Computed values

Compound & Symmetry & Functional & Result & expt. \\
\hline
LaPtSb & P6$_{3}$/mmc & r2SCAN+rVV10 & heat of formation -1.3 eV atom⁻¹ & - \\
Hf$_{2}$TlC MAX phase & - & DFT (r2SCAN) & 5d-projected electron count per Hf site in the occupied bands 2.9; 6s-projected electron count per Tl site in the occupied bands 1.3; centroid of the occupied Tl 6s PDOS (E$_{F}$ = 0) -6.62 eV; 6p-projected electron count per Tl site in the occupied bands 2.2; centroid of the occupied Tl 6p PDOS (E$_{F}$ = 0) -2.58 eV; 2p-projected electron count per C site in the occupied bands 3.3 & - \\
Ca$_{2}$MgP$_{2}$ & Cmc2$_{1}$ & hybrid DFT (HSE06) & calculated band gap 2.1 eV & - \\
AgRhO2 & P63/mmc & r2SCAN + spin-orbit coupling & SOC-corrected r2SCAN band gap 0.85 eV & AgRhO2 (R-3m): band gap = 1.7 eV (powder, diffuse reflectance) \\
Mn$_{2}$FeAl & Pmm2 & DFT (r2SCAN) & net spin moment 0.0 μ_B/atom & - \\
titanium disulfide & P6$_{3}$mc & r2SCAN+rVV10 shifted to the HSE06 gap & real part of the refractive index at 589 nm with the electric field perpendicular to c 4.47; refractive index n$_{c}$ at 589 nm 3.53 & TiS2 (P-3m1): refractive index = 3.7, refractive index = 3.79 (at 589 nm, only one index listed) \\
ZrPd$_{14}$Ag & P4/mmm & DFT (r2SCAN) & real dielectric function ε$_{1}$(633 nm) -12; ε$_{2}$ at 633 nm 20 & - \\
V$_{12}$FeAl$_{3}$ & Pmmm & DFT (r2SCAN) & nearest-neighbour V–V distance 2.21 Å; distance between the nearest vanadium and iron atoms 2.58 Å; distance between the nearest vanadium and aluminum atoms 2.63 Å & - \\
LaCuAuGe$_{2}$ & I$\bar{4}$m2 & DFT (r2SCAN) & V/N 20 Å^3/atom & - \\
LaCo$_{3}$Ga$_{2}$ & P6/mmm & DFT (r2SCAN) & max. atomic-sphere spin moment m$_{s}$ 1.44 Bohr magnetons & - \\
Ta$_{5}$Nb & Cmmm & DFT (r2SCAN) & Drude plasma frequency 8.02 eV; rms band velocity at the Fermi level 5.94 ×10⁵ m/s; electrical resistivity times electron MFP 4.77 ×10⁻¹⁶ Ω m²; minimum plasma energy ħω_p 7.51 eV; Drude plasma energy (maximum over directions) 8.31 eV; ρλ product along the best axis 4.39 ×10⁻¹⁶ Ω m² & - \\
Sr$_{2}$Au$_{6}$In & P$\bar{3}$m1 & DFT (r2SCAN) & optical absorption per unit volume of a small spherical particle in water between 400 and 700 nm 26 μm²/μm³; optical absorption per unit volume of a small spherical particle in water between 700 and 1350 nm 4.5 μm²/μm³ & - \\
Cs3Mo2O7Br & P63/mmc & r2SCAN shifted to the HSE06 gap & direct absorption edge (α = 1 μm⁻¹) 4.26 eV; calculated absorption onset relative to the band gap 0.08 eV; direct absorption edge (α = 10 μm⁻¹) 5.44 eV; direct-transition absorption coefficient α(589 nm) 0.00 per μm; ideal solar cell efficiency η (thickness L = 0.5 μm, direct absorption) 0.0 % & - \\
Y$_{4}$NiSe$_{2}$S & P2/m & DFT (r2SCAN) & heat of formation -1.7 eV atom⁻¹ & - \\
CaAgAs & P2$_{1}$/m & DFT (r2SCAN) & average Bader charge of Ca 1.41 e; average Bader charge of Ag -0.13 e; average Bader charge of As -1.28 e & - \\
Cs$_{3}$Cr$_{2}$I$_{9}$ & P6$_{3}$/mmc & r2SCAN+U+rVV10 & separation of the two highest valence bands in the VBM spin channel 0.00 eV & - \\
Sc$_{4}$C$_{2}$BiAs & P$\bar{6}$m2 & DFT (r2SCAN) & Sc 3d partial density of states at the Fermi level per eV per Sc atom 0.24; C 2p partial density of states at the Fermi level per eV per C atom 0.032; Bi 6s partial density of states at the Fermi level per eV per Bi atom 0.016; Bi 6p partial density of states at the Fermi level per eV per Bi atom 0.38; As 4s partial density of states at the Fermi level per eV per As atom 0.004; As 4p partial density of states at the Fermi level per eV per As atom 0.55 & - \\
HfTaRu$_{2}$ & P4/mmm & DFT (r2SCAN) & Hf 5d partial density of states at the Fermi level per eV per Hf atom 0.31; Ta 5d partial density of states at the Fermi level per eV per Ta atom 0.82; Ru 4d partial density of states at the Fermi level per eV per Ru atom 0.67 & - \\
C9H11N3S2 & P-1 & r2SCAN+rVV10 & energy offset between the first and second valence bands 0.01 eV & - \\
BaAg$_{2}$Au$_{4}$ & I4/mmm & DFT (r2SCAN) & real dielectric function ε$_{1}$(633 nm) -7.3; ε$_{2}$ at 633 nm 17 & - \\
Ta$_{2}$MnRu & P4/mmm & DFT (r2SCAN) & V/N 15 Å^3/atom & - \\
GaVO3 & P63/mmc & r2SCAN+U & electron eff. mass (ab plane) 3.5 m_e; electron m* (∥ c) 1.5 m_e & - \\
CrNi2Rh5 & I4/mmm & DFT (r2SCAN) & average atomic basin volume of chromium from Bader analysis 9.4 Å3; average atomic basin volume of nickel from Bader analysis 10.6 Å3; average atomic basin volume of rhodium from Bader analysis 14.6 Å3 & - \\
RbSi$_{2}$BO$_{6}$ & P2$_{1}$2$_{1}$2$_{1}$ & DFT (r2SCAN) & energy offset between the first and second valence bands 0.00 eV & - \\